At the PET-OMat-S (machine-learned potential) level, Y3ScGeBiTe2 (space group Pm) shows a ΔH$_{f}$ of -1.12 eV per atom.
At the MVS level, CrNb$_{2}$ZrC$_{4}$ (space group R3m) shows an electronic DOS in a window of about ±0.2 eV centered on the Fermi energy of 0.282 states/eV per atom, a spin polarisation of the electronic states near the Fermi level of 15.43 % and a largest single-site spin moment (m$_{max}$) of 2.513 μ_B.
At the PET-OMat-S (machine-learned potential) level, NiPd$_{5}$Ru$_{6}$ (space group Immm) shows a ΔH$_{f}$ of 0.26 eV per atom.
At the LDA level, Ti4NiGaN2 (space group P-6m2) (-1.5% uniaxial strain along [1-100]) shows an electronic DOS in a window of about ±0.2 eV centered on the Fermi energy of 0.730 states/eV per atom.
At the v2-sregTM level, GaPd$_{2}$Mn (space group I4/mmm) shows a net magnetization of 1.03 Bohr magnetons per atom.
At the v2-sregTM level, VPt3 (space group Pm-3m) shows a net magnetization of 0.32 Bohr magnetons per atom. As measured, VPt3 (Pm-3m) has a saturation moment per atom of 0.025 μB (4.2 K, high-field magnetization to 150 kOe).
At the PBEsol level, Fe2Co3Ga (space group P-3m1) shows an atomic volume of 11.1 Å3/atom.
According to LDA (VWN), Ca$_{2}$RbCsAs$_{2}$ (space group P4mm) has a calculated direct gap E$_{g}$,dir of 1.301 eV.
According to HSE06, Zr2S (space group P63/mmc) (at 5 GPa) has an electronic DOS in a window of about ±0.2 eV centered on the Fermi energy of 0.296 states/eV per atom.
According to GW (G0W0@r²SCAN), GaBN$_{2}$ (space group P$\bar{6}$m2) has a calculated direct gap E$_{g}$,dir of 3.402 eV.
According to r²SCAN+rVV10, Sn$_{3}$Si$_{5}$C$_{6}$Ge$_{2}$ (space group P3m1) ((0001) biaxial strain, ε = -0.8%) has an atomic volume of 14.7 Å3/atom.
According to HSE06, SnGe$_{4}$Si$_{7}$ (space group P3m1) ((0001) biaxial strain, ε = +1.5%) has a calculated band-gap energy of 0.50 eV.